Calculated properties

According to PBE, Li₂CoCl₄ [Cmmm] (+1% uniaxial strain along [010]) has a largest spin moment on one atom of 2.447 μB. As measured, Li2CoCl4 (Cmmm) has an ordered moment of 2.19 μB (for Co, in a crystal that orders only below 7 K, at 3.5 K, by neutron diffraction, on a powder).
According to PET-OMAD-S (machine-learned potential), TiVC₂ [P4/mmm] has a bulk modulus of 254 GPa.
According to rigid-ion Morse (force field), Sr₃ZrTi₂O₉ [P4/mmm] (+1% biaxial strain in the (110) plane) has an energy relative to the unstrained cell of 2.662 meV/atom and a mean in-plane stress, positive in tension of 3.246 GPa.
At the PBE+D3(BJ) level, HfCl₄ [P2/c] shows a lattice constant a of 6.323 Å, a lattice constant b of 7.393 Å, a lattice constant c of 6.191 Å, a density of 3.878 g/cm³, a mean distance to the nearest neighbour of 2.385 Å and a β of the conventional cell of 108.6 °. In experiments on it, a = 6.327, b = 7.377, c = 6.2 Å (diffraction, on the paper's own axes) and the density is 3.9 g/cm³.
At the PBE level, a free-standing 2D crystal of BiSbI₆ (-1% uniaxial strain along a shortest lattice vector) shows an electron affinity of 4.01 eV.
At the PBE level, a sheet of Ga2SeS shows an ionization potential of 5.48 eV.
According to PBEsol, RuCoIr [P3m1] (remark: not the ground state) has a density of states at the Fermi level of 1.204 states/eV per atom, a mean Fermi velocity of 4.109 10⁵ m/s, a spin polarisation near the Fermi level of -12.00 % and a largest spin moment on one atom of 1.269 μB.
According to PBEsol, Sr₂ZrSnO₆ [I4/m] (-1% biaxial strain in the (110) plane) (remark: doubtful) has a mean electron effective mass of 0.53 electron masses.
At the PBEsol level, rutile TiO₂ [P4₂/mnm] (-0.75% biaxial strain in the (001) plane) (remark: without LO-TO splitting) shows a highest zone-center phonon frequency of 809 cm⁻¹. Experiment gives unstrained TiO2 (rutile, P42/mnm) a highest zone-centre phonon of 826 cm⁻¹ (single crystal, B2g mode).
According to PBE, Pb₃ZrTi₂O₉ [P4mm] (+1% uniaxial strain along [110]) has a hole mass (harmonic mean over directions) of 0.612 m_e, an energy relative to the unstrained cell of 0.653 meV/atom and a uniaxial stress, positive in tension of 1.286 GPa.
According to EAM (force field), Fe₂Co₃Ni₃ [P4mm] (+3% biaxial strain in the (110) plane) has an energy relative to the unstrained cell of 17.71 meV/atom and a mean in-plane stress, positive in tension of 8.027 GPa.
At the PET-OMAD-S+D3(BJ) (machine-learned potential) level, Ga2AlN3 [P3m1] shows a volume of 10.9 Å³ per atom.
At the PBE+D3(BJ) level, NbSn3S4Se4 [Pm] shows a density of states within about 0.4 eV of the Fermi level of 0.323 states/eV per atom.
At the rigid-ion Morse (force field) level, ZrGeO₄ [C2/m] (remark: doubtful: it relaxed to a cell whose proportions differ from the given one's by over 8%) shows a bulk modulus of 180 GPa. As measured, ZrGeO4 (I41/a) has a bulk modulus of 238 GPa.
According to SevenNet-l3i5 (machine-learned potential), InAl₄P₅ [R3m] has a lowest optical phonon at the zone centre (negative if imaginary) of 53.91 cm⁻¹.
At the optB88-vdW level, WPt [P4/mmm] (-1.5% uniaxial strain along [110]) shows a volume of 15.6 Å³ per atom.
According to LDA, Li2TaNbO6 [R3] (+3.6% uniaxial strain along [0001]) has a volume of 10.4 Å³ per atom.
At the r2SCAN level, KTaO3 [Pm-3m] (-1.5% uniaxial strain along [111]) (remark: without LO-TO splitting) shows a highest zone-center phonon frequency of 544 cm⁻¹. When unstrained KTaO3 (Pm-3m) is measured, the highest zone-centre phonon is 543 cm⁻¹ (powder, 300 K, infrared reflectivity).
According to LDA, Ni3Al4 [C2/m] (-0.5% uniaxial strain along [010]) has a density of states within about 0.2 eV of the Fermi level of 0.481 states/eV per atom, an energy relative to the unstrained cell of 0.133 meV/atom and a uniaxial stress, positive in tension of -0.508 GPa.
At the r2SCAN level, MgCdCu₂O₄ [P4mm] shows a volume of 13.3 Å³ per atom.
At the MS2 level, ZrNbO₄ [P2₁2₁2] (remark: doubtful: it includes the strain energy of another functional's geometry) shows a formation energy of -2.99 eV per atom.
According to PBEsol+D3(BJ), antiperovskite Sr₃NBi has a volume of 26.7 Å³ per atom.
At the rev-vdW-DF2 level, Hf₃Si₃N₈ [R-3m] shows a mean electron effective mass of 0.50 electron masses.
At the PBE level, t-HfO₂ (remark: without LO-TO splitting) shows a highest zone-center phonon frequency of 665 cm⁻¹. Experimentally, HfO2 (monoclinic, P21/c) has a highest zone-centre phonon of 774 cm⁻¹ (highest Raman-active mode, Raman spectroscopy).
At the PBE level, In₃SbAs₂ [P3m1] shows a formation energy of -0.19 eV per atom.
At the PBEsol level, Sc₂GaAlO₆ [P-6m2] shows an elastic constant C13 of 139.2 GPa, an elastic constant C33 of 293.2 GPa, an elastic constant C44 of 115.3 GPa, a Poisson's ratio (Hill average) of 0.298, a longitudinal speed of sound in a polycrystal of 8.547 km/s and a transverse speed of sound in a polycrystal of 4.584 km/s.
According to rev-vdW-DF2, H₄SnN₂F₂ [C2/m] (+1.5% shear strain between [001] and [010]) (remark: doubtful) has a hole mass (harmonic mean over directions) of 1.027 m_e.
According to PBE, HfZrO₄ [P4/mmm] (at 8 GPa) has a change in volume of -3.026 %.
At the PW91 level, HgZnS₂ [P3m1] (+1.6% uniaxial strain along [0001], other dimensions held) shows a lowest optical phonon at the zone centre (negative if imaginary) of 44.66 cm⁻¹.
According to PBEsol, Ni₄CuAl₅ [P-6m2] has a volume of 12.4 Å³ per atom.
According to PBE, a free-standing 2D crystal of In₂SeS (-1.5% biaxial strain in its plane) (remark: doubtful) has a hole mass (harmonic mean over directions) of 4.183 m_e.
At the r2SCAN level, CaMg2Sb2 [P-3m1] shows a shear modulus (Hill average) of 29.48 GPa, a Young's modulus (Hill average) of 72.21 GPa, an elastic constant C11 of 87.08 GPa, an elastic constant C12 of 29.39 GPa and an elastic constant C13 of 21.84 GPa.